First-principles data

the pyrazine-bridged coordination polymer [Zn(SiF6)(C4H4N2)2] strained by −1.5% was studied in VASP (PBE-D3), where its largest free sphere diameter Df equals 3.31 Å, its binding energy Eb of adsorbed CO2 equals 52.1 kJ/mol, its binding energy Eb of adsorbed C2H2 equals 54.1 kJ/mol and its Xe binding energy equals 32.2 kJ/mol. Within r2SCAN+rVV10, the (01-11) surface of BaBePH (P3m1) (remark: may be polar) is found to have a surface energy σ of 0.9 J m⁻². Al1 O5 Sc1 Sr2 (Ima2) was studied in r2SCAN+rVV10, where its E_form equals -3.5 eV per atom. lithium antimonate (LiSbO3) (R-3) was studied in HSE06, where its theoretical bandgap energy equals 4.9 eV. sellaite (magnesium fluoride) (ion: Mg, by: vacancy, directions: 1) was studied in r2SCAN (on a learned potential's structures, which DFT didn't relax again where its forces were small, with any size correction from that potential's own relaxations), where its Mg vacancy migration barrier equals 1.12 eV. Gd1 Ru1 Si1 (P4/nmm) was studied in r²SCAN, where its E_form equals -0.9 eV per atom. Within the study of a defect (r2SCAN, against HSE06's band edges, with one trapped carrier's self-interaction removed), a F atom occupying an O lattice site in Na2 O10 Sc2 Si3 (P-1) is found to have a formation energy of the defect with the Fermi level at mid-gap, under growth conditions that favour it of 0.09 eV. Within r²SCAN, Ag1 Al2 Ca1 (Cmcm) is found to have an E_form of -0.3 eV per atom. Nd2O2Se (I4/mmm) was studied in r²SCAN (remark: 4f levels left out), where its theoretical bandgap energy equals 2.8 eV. GaAs containing 20% InAs, grown at 900 °C at an anion share of 0.65 and doped with beryllium (10^20.6 cm⁻³) and selenium (10^19.7 cm⁻³) was studied in VASP (PBEsol with hybrid band edges), where its log10 of the free hole concentration p in cm⁻³ equals 20.17, its acceptor energy level equals 0.0191 eV, its log10 of the compensating charge density in cm⁻³ equals 19.97 and its chemical potential excess over saturation equals 0.0695 eV. cubic spinel zinc germanate was studied in r²SCAN, where its volumetric mass density equals 6.15 g/cc, its decomposition energy (negative if stable) equals 44 meV per atom and its cohesive energy per atom equals 4.31 eV per atom. As measured, Zn2GeO4 (R-3) has a density of 4.823 g/cm³. Within DD-r2SCANH with spin-orbit coupling, CsAlMo2O8 (P-3m1) is found to have a DD-r2SCANH minimum direct gap minus fundamental gap of 0.00 eV. Within the study of doping limits (r2SCAN, against HSE06's band edges), Cu1 Na1 Nb2 O6 (C2/m) is found to have a p-type pinning energy relative to the VBM of 0.78 eV and an E_CBM − E_pin for n-type doping of 1.18 eV. Within our DFT code (r2SCAN), GaInP2 on Si7Ge at +1% strain, cation first (remark: positive if it keeps its carrier in the second material) is found to have a VBO of 0.616 eV and a CBM offset of 0.286 eV. Within HSE06, Na8 O10 P2 (P-1) is found to have a theoretical bandgap energy of 4.8 eV. Within our DFT code (r2SCAN), phosphorus-doped CdTe with a dopant concentration of 10^18.3 cm⁻³, grown at 1000 °C and anion share 0.2 is found to have a log10 of the free hole concentration p in cm⁻³ of 18.16, an acceptor energy level of 0.0498 eV and a chemical potential excess over saturation of -0.807 eV. Ce1 Rh1 (Cmcm) was studied in PBE, where its average volume per atom equals 22 Å³ per atom. Within r²SCAN, In2 N4 Ti5 (P-3m1) is found to have a volumetric mass density of 6.38 g/cc, a cohesive energy per atom of 5.74 eV per atom and a N(EF) of 0.614 per eV per atom. Ba1 Mg2 Sb2 (P-3m1) was studied in r2SCAN+rVV10, where its theoretical minimum direct band gap equals 1.93 eV. Within VASP (PBE), Si3Ge on silicon strained by +1% in the presence of gallium–antimony pairs (remark: positive if it keeps its carrier in the second material) is found to have a VBO of 0.445 eV and a CBM offset of -0.499 eV. The (101) surface of Na1 Ni2 P2 (I4/mmm) (NSP calculation) was studied in PBE, where its work function equals 2.9 eV. In12 Mg11 O44 Y10 (P-1) was studied in r²SCAN, where its E_form equals -2.8 eV per atom. Ba2 Br1 H3 (P-3m1) was studied in r²SCAN, where its average volume per atom equals 22 Å³ per atom. In the lab, it shows a volume of 21.56 Å³/atom (diffraction). Er2 Ru2 Sn1 (Cmmm) was studied in r²SCAN, where its E_form equals -0.5 eV per atom. Within our DFT code (PBE), Ru3Sn/Ru(0001) at −2% strain, 200 °C is found to have a centre of gravity of the d band of -1.65 eV, an energy change of the most favourable swap with the second atomic layer of 2.66 eV, a ΔE_ads(CO) of -1.57 eV and a CO* coverage of 0.48 ML. Within r²SCAN, Al1 Ga1 Gd1 (P-6m2) is found to have a magnetic moment of 0.0 μB/atom. Within r2SCAN+rVV10, the (101) surface of In1 Pd4 Sb3 (Imm2) is found to have a surface energy σ of 1.1 J m⁻². Within r2SCAN+rVV10, Bi3 La2 Th1 (Immm) is found to have an E_form of -1.1 eV per atom. As2 Au3 K3 (P-3m1) was studied in r2SCAN+rVV10, where its magnetic moment equals 0.0 μB/atom. Within VASP (PBEsol with hybrid band edges), GaAs with 50% GaSb, doped with 10^19.5 cm⁻³ Ge, grown at 550 °C with anion share 0.3 is found to have a log10 of the free hole concentration p in cm⁻³ of 18.88, a log10 of the compensating charge density in cm⁻³ of 19.08, a log10 of the solubility limit in cm⁻³ of 19.71 and a chemical potential excess over saturation of -0.0349 eV. Al2O3: α-Al2O3 with 1 Cl and 1 N added, and 3 O removed, structure 1a2d5a was studied in our DFT code (PBEsol), where its relative energy (starting structure = 0) equals -0.17 eV. thorium ditelluride (ThTe2) (P-62m) was studied in r2SCAN+rVV10, where its magnetic moment equals 0.0 μB/atom.